{"compound": "RbAgBrCl", "space_group": "Cmcm, #63", "method": "HSE06", "calculated min. direct gap [eV]": 3.85, "calculated band gap in the presence of spin-orbit coupling [eV]": 3.13}
{"compound": "FeNbO4", "space_group": "Pnc2, #30", "method": "HSE06", "calculated min. direct gap [eV]": 3.67, "expt.": "FeNbO4 (alloy, Pbcn): band gap 2.08 eV (photoelectrochemical spectral response)"}